- antifluorite lithium sulfide [Fm3̄m]: DFT-HSE06 theoretical energy band gap 4.3 eV
- NaGaSn₂N₄ (sodium gallium tin nitride) [I4̄2m]: DD-r²SCANH with spin-orbit coupling theoretical energy band gap 1.8 eV
- iron(II) titanate [P1̄]: r²SCAN+U theoretical energy band gap 2.0 eV
- Sn(SCN)F [Pnma]: r²SCAN+rVV10 theoretical energy band gap 3.0 eV
- Sn2Te3 [R-3m]: vdW-DF3-opt2 theoretical energy band gap 0.0 eV
- zinc-blende gallium antimonide [F4̄3m]: GW (G0W0@r²SCAN) theoretical energy band gap 0.9 eV; vs experiment: band gap 0.7 eV (zincblende, 300 K)
- yttrium orthoferrite [R3̄c]: DFT-HSE06 theoretical energy band gap 3.7 eV; vs experiment: YFeO3 (Pnma): band gap 2.6 eV
- clinoenstatite-type magnesium metagermanate: DFT-HSE06 theoretical energy band gap 4.6 eV; vs experiment: MgGeO3 (Pbca): optical gap 5.68 eV (polycrystal, 295 K, diffuse reflectance)
- SrGa₂Ge₂O₈ [P2₁/c]: DFT-HSE06 theoretical energy band gap 5.2 eV
- PbSiO₄ [I4̄]: DFT-HSE06 theoretical energy band gap 3.5 eV
- Nb₂Cu₂Be₁₅ intermetallic [R3̄m]: DFT-r2SCAN theoretical energy band gap 0.0 eV
- Bi10Se3 [R-3m]: DFT-HSE06 theoretical energy band gap 0.0 eV
- K2Na4Co2O5 [P42/mnm]: DFT-HSE06 theoretical energy band gap 3.3 eV
- M'-fergusonite erbium tantalate: DFT-HSE06 (remark: 4f levels left out) theoretical energy band gap 5.7 eV
- rhombohedral bismuth telluride [R3̄m]: r²SCAN+rVV10 theoretical energy band gap 0.7 eV; vs experiment: band gap 0.13 eV (298 K)
- Mg₅In₃ intermetallic [Fmmm]: DFT-r2SCAN theoretical energy band gap 0.0 eV